Simulation summary

Pb$_{2}$SeTe [R$\bar{3}$m, #166], under 0.5 GPa; DFT-PBEsol (remark: without LO-TO splitting); maximum zone-center phonon frequency (no LO-TO splitting): 125 1/cm
AgPd$_{2}$Sn [F$\bar{4}$3m, #216]; DFT-r2SCAN (remark: doubtful: it includes the strain energy of another functional's geometry); formation energy from the elements: -0.25 eV per atom
magnesium metasilicate [Ibam, #72]; HSE06@PBE; calculated bandgap energy: 6.04 eV [observed: MgSiO3 (enstatite, Pbca): band gap 8.8 eV (300 K, normal-incidence specular reflectance)]
Li$_{2}$NbO$_{6}$Ta [R3, #146], under biaxial strain of +2.25% in the (11$\bar{2}$0) plane, other dimensions fixed; HSE06@PBE; calculated minimum direct energy gap: 5.329 eV
Ga$_{2}$In$_{2}$Se$_{3}$Te, atomically thin sheet; DFT-PBE (remark: doubtful); electron affinity (EA): 4.05 eV
CdNiPd$_{2}$ [Pmm2, #25], in the Pd$_{2}$NiZn lattice; DFT-PBEsol; N(E) within ~0.2 eV of E$_{F}$: 0.904 states/eV per atom; average band velocity magnitude at E$_{F}$: 2.788 10⁵ m/s; electron spin polarization in an energy window around E$_{F}$: -36.10 %; largest atomic spin magnetic moment: 0.298 μ_B
4H-SiC [P63mc], -0.8% uniaxial strain along [0001]; DFT-PBEsol; lattice parameter a: 3.082 Å; cell parameter along the c axis: 10.00 Å; density: 3.237 g/cm³; average nearest-neighbor distance ⟨d$_{NN}$⟩: 1.882 Å; shortest C–neighbor distance in the first coordination shell: 1.880 Å; largest C–ligand distance in the first coordination shell: 1.885 Å [observed: unstrained SiC (4-layer polytype, P63mc): density 3.2 g/cm³ (ceramic, sintered, mixed 4H/6H, powder with 1.69 wt% O); unstrained SiC (4H, P63mc): a = 3.073, c = 10.053 Å (300 K, X-ray diffraction)]
MoS$_{4}$W [Pm, #6], under biaxial strain of +1% in the (001) plane, other dimensions fixed; PBE+D3(BJ) (remark: without LO-TO splitting); maximum zone-center phonon frequency (no LO-TO splitting): 446 1/cm
NbMo3C2N2 [P3m1], +3.6% biaxial strain in the (0001) plane; DFT-PBE; average volume per atom: 11.1 Å^3/atom
ZrAl2Sn [Pmm2], +2% uniaxial strain along [100]; DFT-PBE; lattice parameter a: 3.139 Å; lattice parameter b: 5.060 Å; cell parameter along the c axis: 5.143 Å; density: 5.365 g/cm³; largest Al–ligand distance in the first coordination shell: 3.139 Å; average transverse strain: -0.493 %
Ag2NiV3O10 [Pm]; PBE+U; average volume per atom: 14.0 Å^3/atom
copper indium oxide [P3m1, #156]; DFT-PBEsol; formation energy from the elements: -0.91 eV per atom
O$_{4}$SiSn [C2, #5], under uniaxial strain of +2% in the [001] direction; MS2 (remark: doubtful); harmonic mean of the directional hole effective masses: 6.625 m₀
Ge$_{3}$Si$_{5}$ [P3m1, #156], biaxial ε$_{∥}$ = -1.5%, (0001) plane; DFT-PBEsol; calculated minimum direct energy gap: 0.747 eV
Fe$_{3}$Y [R$\bar{3}$m, #166], under biaxial strain of +2% in the (0001) plane, other dimensions fixed; DFT-PBEsol; net spin moment: 1.29 μ_B/atom [observed: unstrained Fe3Y (R-3m): saturation moment per atom 1.31 μB]
Co$_{2}$NiPd [Cmmm, #65]; DFT-PBEsol; net spin moment: 1.13 μ_B/atom